formula  space group  theory  result  experiment
NbSe3  P21/m  r2SCAN+D3(BJ)  ρ 6.454 g/cm^3; mean nearest-neighbour distance 2.574 Å; lattice constant a 5.235 Å; unit-cell edge length b 3.477 Å; cell length c 9.409 Å; angle between the a and c axes of the conventional cell 97.69 degrees  NbSe3 (monoclinic, Pm): density 6.406 g/cm³
Sc2ZrTiCo4  P4/mmm  DFT-PBEsol  ρ 6.762 g/cm^3; mean nearest-neighbour distance 2.627 Å; mean Ti–neighbor distance (8 nearest neighbors) 2.607 Å; mean Zr–neighbor distance (8 nearest neighbors) 2.686 Å  -
Ti₃Ta₅Si₈  Cm  DFT-r2SCAN  ρ 8.836 g/cm^3; mean nearest-neighbour distance 2.481 Å; lattice constant a 9.959 Å; unit-cell edge length b 7.450 Å; cell length c 6.449 Å; angle between the a and c axes of the conventional cell 90.01 degrees  -
Ni₃Ru₃Co  Imm2  DFT-r2SCAN  ρ 10.61 g/cm^3; mean nearest-neighbour distance 2.491 Å; lattice constant a 2.599 Å; unit-cell edge length b 3.615 Å; cell length c 17.92 Å; mean Ru–neighbor distance (12 nearest neighbors) 2.589 Å  -
Ga₂Zn₄CaSr₅  P3m1  DFT-r2SCAN  ρ 4.281 g/cm^3; mean nearest-neighbour distance 3.281 Å; lattice constant a 5.429 Å; cell length c 13.36 Å; mean Ca–neighbor distance (8 nearest neighbors) 3.303 Å; mean Sr–neighbor distance (8 nearest neighbors) 3.335 Å  -
Ru₉Zr₂HfC₃  P3̄m1  DFT-r2SCAN  ρ 10.73 g/cm^3; mean nearest-neighbour distance 2.202 Å; lattice constant a 5.754 Å; cell length c 7.053 Å; mean Hf–neighbor distance (12 nearest neighbors) 2.873 Å; mean Zr–neighbor distance (12 nearest neighbors) 2.880 Å  -
GaAlInP₂As  C2  DFT-HSE06  ρ 4.209 g/cm^3; mean nearest-neighbour distance 2.426 Å; lattice constant a 5.668 Å; unit-cell edge length b 17.11 Å; cell length c 5.670 Å; angle between the a and c axes of the conventional cell 90.22 degrees  -
ordered Nb₃Al₀.₅Ga₀.₅  Pm3̄  DFT-r2SCAN  ρ 7.856 g/cm^3; mean nearest-neighbour distance 2.637 Å; lattice constant a 5.171 Å; mean Al–neighbor distance (12 nearest neighbors) 2.883 Å; mean Ga–neighbor distance (12 nearest neighbors) 2.898 Å  -
Pb5MgTeSe3S2  I4mm  DFT-HSE06  ρ 7.276 g/cm^3; mean nearest-neighbour distance 2.863 Å; lattice constant a 6.130 Å; cell length c 36.18 Å; mean nearest-neighbour distance of S 2.627 Å; mean nearest-neighbour distance of Te 2.995 Å  -
Sn₂FeZr₆  P6̄2m  DFT-r2SCAN  ρ 7.243 g/cm^3; mean nearest-neighbour distance 2.823 Å; lattice constant a 8.016 Å; cell length c 3.463 Å; mean Sn–neighbor distance (11 nearest neighbors) 3.124 Å  a = 7.994, c = 3.465 Å (polycrystal, powder X-ray diffraction)
GaAl₃Cu₄O₈  C2/m  DFT-r2SCAN  ρ 5.437 g/cm^3; mean nearest-neighbour distance 1.878 Å; lattice constant a 23.25 Å; unit-cell edge length b 2.874 Å; cell length c 4.986 Å; angle between the a and c axes of the conventional cell 102.4 degrees  -
ordered Hf₀.₇₅Ti₀.₂₅Au  Fmm2  DFT-r2SCAN  ρ 15.21 g/cm^3; mean Ti–neighbor distance (12 nearest neighbors) 2.987 Å; mean Hf–neighbor distance (12 nearest neighbors) 3.021 Å  -
Sr3Pb5O8  Cm  r2SCAN+rVV10  ρ 8.329 g/cm^3; mean nearest-neighbour distance 2.329 Å; lattice constant a 10.49 Å; unit-cell edge length b 10.01 Å; cell length c 7.508 Å; angle between the a and c axes of the conventional cell 133.8 degrees  -
Ti₄HF₇  P4̄3m  DFT-PBEsol  ρ 4.195 g/cm^3; mean nearest-neighbour distance 2.165 Å; lattice constant a 5.050 Å; mean H–neighbor distance (4 nearest neighbors) 2.121 Å; mean F–neighbor distance (4 nearest neighbors) 2.197 Å  -
ZnMg₃Cd₂S₆  Pm  DFT-PBEsol  ρ 3.386 g/cm^3; mean nearest-neighbour distance 2.419 Å; lattice constant a 6.961 Å; unit-cell edge length b 4.010 Å; cell length c 10.03 Å; angle between the a and c axes of the conventional cell 103.4 degrees  -
CdZnHgMgS₄  Pm  DFT-HSE06  ρ 4.705 g/cm^3; mean nearest-neighbour distance 2.443 Å; lattice constant a 7.035 Å; unit-cell edge length b 4.039 Å; cell length c 13.41 Å; angle between the a and c axes of the conventional cell 100.3 degrees  -